How well do first-principles methods describe Hg2Zn2OF6 (Fd-3m)?

Lattice constant a. Experiment gives 10.333 Å (pyrochlore). Calculations give 10.43 Å with r2SCAN.

Volume. In the lab it is 12.54 Å³/atom (diffraction). Calculations give 12.88 Å³/atom with r2SCAN.